DFT results

paraelectric CsH2PO4 / r²SCAN / volume per atom: 15 Å³ per atom [lab value: volume 14.67 Å³/atom (diffraction)]
europium boride (EuB6) (space group Pm-3m) / vdW-DF2 / c33: 410 GPa / c44: 69.3 GPa / c66: 69.3 GPa [lab value: C44 60 GPa (single crystal, 200 K, ultrasonic)]
TiAu2 (space group I4/mmm) / rVV10 / formation energy from the elements: -0.4 eV atom⁻¹
MgFe2O4 (space group Imma) / PBE0 / theoretical direct band gap: 3.90 eV
α-WB (space group I41/amd) / r²SCAN / unit-cell parameter a: 3.129 angstrom / length of lattice vector c: 16.891 angstrom [lab value: a = 3.13, c = 16.96 Å (Bg)]
A15 V3Sn (space group Pm-3n) / r2SCAN, corrected for spin-orbit coupling / formation energy from the elements: -0.1 eV atom⁻¹ [lab value: formation enthalpy -66.9 kJ/mol (cubic, 298 K)]
c-Zr3N4 / PBE0 / theoretical electronic band gap: 2.2 eV [lab value: band gap 1.6 eV (cubic Th3P4 type, direct; spectroscopy combined with theory, soft X-ray spectroscopy)]
beryllonite (NaBePO4) (space group P21/c) / B3LYP / formation energy from the elements: -2.7 eV atom⁻¹
cementite (Fe3C) (space group Pnma) / RPBE / net spin moment: 1.5 Bohr magnetons per atom [lab value: saturation moment per atom 1.2 μB (cementite, 291 K, average per Fe atom at 18 C)]
zinc-blende ZnS / rVV10 / volume per atom: 20 Å³ per atom [lab value: volume 19.09 Å³/atom (diffraction)]
alpha-BaZn2As2, r2SCAN-optimized structure / PBE0 / theoretical direct band gap: 1.39 eV
barium boride (BaB6) (space group Pm-3m) / revPBE+D3 / volume per atom: 11 Å³ per atom [lab value: volume 11.11 Å³/atom (diffraction)]
AgAsSe2 (space group R-3m) / vdW-DF2 / volume per atom: 25 Å³ per atom [lab value: volume 22.54 Å³/atom (diffraction)]
beta-Nb3Br8 / rev-vdW-DF2 / theoretical electronic band gap: 0.1 eV [lab value: optical gap 0.37 eV (layer-dimerized low-temperature phase, single crystal, FTIR transmission spectroscopy)]
RbBiGeS4 (space group P21/c), geometry from r2SCAN plus rVV10 nonlocal correlation / PBE0 / theoretical electronic band gap: 3.2 eV [lab value: RbBiGeS4 (monoclinic): band gap 2.23 eV]
sulvanite Cu3NbS4 (space group P-43m) / PBE0 / theoretical direct band gap: 3.89 eV
phenakite-type Li2MoO4 / HSEsol / formation energy from the elements: -2.2 eV atom⁻¹ [lab value: formation enthalpy -1520 kJ/mol, or -2.251 eV/atom (298.15 K, National Bureau of Standards evaluation of thermochemical measurements)]
beryllium aluminum oxide (BeAl6O10) (space group P21/c) / B3LYP / volume per atom: 9 Å³ per atom
gamma-TiAl / RPBE / net spin moment: 0.0 Bohr magnetons per atom
α-CaSiN2 / vdW-DF2 / unit-cell parameter a: 5.224 angstrom / cell length b: 10.392 angstrom / length of lattice vector c: 14.973 angstrom [lab value: a = 5.123, b = 10.207, c = 14.823 Å (150 K, diffraction, on the paper's own axes)]
FeOCl (space group Pmmn) / optB88-vdW / spin moment of iron: 3.36 μ_B
K2Si4O9 (space group P63/m) / revPBE / unit-cell parameter a: 6.784 angstrom / length of lattice vector c: 9.683 angstrom [lab value: a = 6.612, c = 9.51 Å (diffraction)]
rock-salt NiO / rev-vdW-DF2 / volume per atom: 9 Å³ per atom [lab value: volume 9.11 Å³/atom (diffraction)]
half-Heusler TiNiSn / PBE+D3 / isotropic shear modulus: 73.9 GPa / Young's modulus of a randomly oriented polycrystal: 188 GPa / ν (polycrystalline): 0.270 / c11: 242 GPa / c12: 83.4 GPa / c13: 83.4 GPa [lab value: shear modulus 67.5 GPa (half-Heusler, isotropic polycrystal, printed as c44, RUS), Young's modulus 171.6 GPa (half-Heusler, polycrystal, hot-pressed, RUS), Poisson's ratio 0.271 (half-Heusler, polycrystal, hot-pressed)]